Crystal	Symmetry	Case	Method	Remark	Result	experiment
scandium(III) sulfide (Sc2S3)	P-3m1	ultrathin sheet, 3-layer stack	r²SCAN+D3(BJ)	-	ionization potential (IP) 7.18 eV	-
InSbO3	R-3	sheet, 1 layer	MS0	-	ionization potential (IP) 5.75 eV	-
fluorite-type radium fluoride (1 1 1)	-	11.0 Å thick layer	HISS	doubtful: it includes the strain energy of another functional's geometry	surface energy 0.28 J/m^2	-
TaNb3Ir5	Imm2	-	HSE06	doubtful: the cells may differ in a second way, such as a distortion that only some of them made, so their differences needn't come from the stated change	DOS near EF (about ±0.4 eV) 0.378 states/eV per atom; ΔH_mix relative to Ta4Ir5 (I4/mmm) and Nb4Ir5 (I4/mmm) -10.39 meV per atom	-
TaPd2Cu	I4/mmm	(100) surface, 5.8 Å film	EAM (force field)	-	surface energy 1.66 J/m^2	-
monoclinic indium niobate	-	substitutional zinc impurity at the indium site (Zn_In), 1 out of 4	r²SCAN	-	net spin magnetisation per cell 1 μ_B; maximum spin magnetic moment on a single atom 0.142 μ_B	-
VFeCo4B8	C2/m	-	PET-OMat-S (machine-learned potential)	-	B0 285 GPa	-
Y2Se2Te	Immm	-	WC	doubtful: it includes the strain energy of another functional's geometry	formation energy -1.74 eV/atom	-
HfNbRh6	P4/mmm	neutral Hf-on-Nb antisite, 32-atom cell	HSE06	-	DOS near EF (about ±0.4 eV) 0.473 states/eV per atom	-
ordered CoIn0.2Al0.8 (1 1 0)	P4/mmm	6.0 Å thick layer	HSE06	-	WF 4.57 eV	-
ScAgZn2	F-43m	(110) surface, 6.8 Å film	HSE03	doubtful: it includes the strain energy of another functional's geometry	surface energy 1.14 J/m^2	-
CaIrNiP2	I-4m2	C substituting for P, 1 in 10	r²SCAN	-	energy of substitution 2.17 eV	-
ordered CdSe0.75Te0.25	Amm2	-	HSE06	-	theoretical widest band gap in the vicinity of the Fermi level 1.145 eV; theoretical energy gap between occupied and unoccupied states 1.145 eV	-
In3Ga2PSb4	R3m	-	r²SCAN	-	DOS near EF (about ±0.2 eV) 0.067 states/eV per atom	-
Sr2CaIr (0 1 0)	Pnma	4.8 Å thick layer	optB88-vdW	doubtful	DOS near EF (about ±0.2 eV) 0.566 states/eV per atom	-
MgSnBi2 (1 1 0)	I-42d	9.5 Å thick layer	r²SCAN	-	electron affinity 4.20 eV	-
Ba3Ga4Si2	C2/m	neutral vacancy on the gallium sublattice (V_Ga) (next to 1 Ga and 2 Si), calculated in a cell of 27 atoms	r²SCAN	-	average outward displacement of the defect's nearest neighbors 0.099 Å; maximum change in position of a host atom 0.274 Å	-
ZrCoPt2 (1 0 0)	I4/mmm	3.9 Å thick layer	r²SCAN+rVV10	-	DOS near EF (about ±0.2 eV) 0.871 states/eV per atom; maximum spin magnetic moment on a single atom 2.003 μ_B	-
MgLaZnIn (1 1 0)	F-43m	5.1 Å thick layer	r²SCAN+SOC	doubtful: it includes the strain energy of another functional's geometry	surface energy 0.84 J/m^2	-
Hf3S4Te2	P-3m1	neutral vacancy on the sulfur sublattice (V_S) (site 2 of 2), calculated in a cell of 36 atoms	HSE06+D3(BJ)	-	DOS near EF (about ±0.4 eV) 0.193 states/eV per atom	-
ScPtSn	P63mc	(10-10) surface, 7.8 Å film	MGGAC	-	WF 4.84 eV	-
K2AgVSe4	Fddd	-	r²SCAN	-	cell volume per atom 29.1 Å³ per atom	volume = 28.67 Å³/atom (diffraction)
Mg2CdZn2O5	I-4m2	substitutional antimony impurity at the cadmium site (Sb_Cd), 1 out of 5	r²SCAN	doubtful	energy of substitution 2.05 eV	-
RbKNaReO4	I-4	-	MACE-MPA-0 (machine-learned potential)	-	cell volume per atom 18.7 Å³ per atom	-
geikielite (magnesium titanate)	R-3	substitutional zinc impurity at the titanium site (Zn_Ti), 1 out of 8	PBEsol	-	net spin magnetisation per cell 1.999 μ_B; maximum spin magnetic moment on a single atom 0.257 μ_B	-
Pt3CuAl2	P4/mmm	neutral vacancy on the copper sublattice (V_Cu), calculated in a cell of 24 atoms	MS-PBEl	-	DOS near EF (about ±0.4 eV) 0.309 states/eV per atom	-
V5Pd7 (1 0 0)	C2/m	12.2 Å thick layer	TM	doubtful: it includes the strain energy of another functional's geometry	surface energy 2.65 J/m^2	-
Mg2YAg	Cmcm	-	OFR2	-	DOS near EF (about ±0.4 eV) 0.633 states/eV per atom	-
In3Te4	R-3m	substitutional gold impurity at the indium site (Au_In) (site 2 of 2), 1 out of 12	GAM	doubtful: it includes the strain energy of another functional's geometry	energy of substitution 0.97 eV	-
Cd2Hg3STe4 (0 1 0)	Cm	9.0 Å thick layer	optPBE-vdW	-	electron affinity 4.43 eV	-
Pd7In3 (0 1 0)	C2/m	8.2 Å thick layer	MACE-MPA-0 (machine-learned potential)	-	surface energy 1.27 J/m^2	-
PbTe	-	(11-20) film, about 11 Å thick, with Hg for the outermost Pb	HSE06	-	ionization potential (IP) 5.12 eV	-